Calculated properties

1. rhombohedral Al2PAs [R3m], Ge dopant on an Al site (next to 3 As and 1 P), biaxially strained by +0.5% in the (0001) plane ({111} in cubic notation), substituted fraction 1/14: PBEsol lattice constant a 3.961 Å, lattice constant c 19.26 Å, mean distance from the doped site to its 4 nearest neighbours 2.450 Å, change in volume per atom -0.150 %
2. hexagonal LaFeNi4 [P-6m2]: MS2 density of states within about 0.4 eV of the Fermi level 0.745 states/eV per atom, spin polarisation near the Fermi level -51.29 %, largest spin moment on one atom 2.737 μB; vs experiment: LaFeNi4 (alloy, P6/mmm): ordered moment 2.11 μB (for Fe, 20 K, neutron powder diffraction)
3. θ-TaN [P-6m2], (11-20) surface, 8.8 Å film: revPBE work function 4.33 eV; vs experiment: TaN (phase not stated): work function 4.3 eV (film, approximate, gate metal)
4. 3C-gallium monophosphide, Si dopant on a P site, substituted fraction x = 1/16: PBEsol lattice constant a 5.450 Å, mean distance from the doped site to its 4 nearest neighbours 2.364 Å, change in volume per atom 0.454 %
5. rhombohedral NaMoSO (11-20) surface [R3m], 7.6 Å thick: optB86b-vdW (remark: doubtful: the cells may differ in a second way, such as a distortion that only some of them made, so their differences needn't come from the stated change) calculated band gap 0.00 eV
6. orthorhombic GaAl4As5 [Imm2], neutral native Ga interstitial, relative to the pure elements, supercell of 30 atoms: PBEsol (remark: doubtful: it includes the strain energy of another functional's geometry) defect formation energy 2.86 eV
7. rhombohedral YScAl2O6 [R3]: AM05 (remark: doubtful) hole mass (harmonic mean over directions) 1.206 m_e
8. rhombohedral calcium titanium trioxide [R-3]: PBEsol (remark: doubtful) hole mass (harmonic mean over directions) 2.048 m_e
9. monoclinic TaReSi4 [C2/m]: PBE lattice constant a 8.570 Å, lattice constant b 3.230 Å, lattice constant c 6.522 Å, density 9.534 g/cm³, mean distance to the nearest neighbour 2.637 Å, β of the conventional cell 112.3 °
10. monoclinic TiPt3Si4 [Pm], neutral Pt vacancy (site 1 of 3), relative to the pure elements, supercell of 32 atoms: r²SCAN defect formation energy 2.02 eV
11. orthorhombic In3Ga2P3As2 [Imm2]: SevenNet-0 (machine-learned potential) lowest optical phonon at the zone centre (negative if imaginary) 46.03 cm⁻¹
12. InAl5N6 [Cm], Ga substituting for Al (site 4 of 5), 1 in 10: PET-OMat-S (machine-learned potential) substitution energy 1.77 eV
13. Ga [Cmce], neutral Ga vacancy, 32-atom cell, from the pure elements: MS2 (remark: doubtful: it includes the strain energy of another functional's geometry) defect formation energy 1.13 eV
14. MgCd3SSe3 [R3m], (11-20) surface, 10.6 Å film: PBEsol calculated band gap 1.57 eV
15. trigonal CuSi2P3 [P3m1], Ge dopant on a P site (next to 4 Si), substituted fraction x = 1/12: PBE+D3 density of states within about 0.4 eV of the Fermi level 0.327 states/eV per atom
16. orthorhombic TiNbSi4 (110) surface [F222], 8.3 Å thick: LDA work function 4.45 eV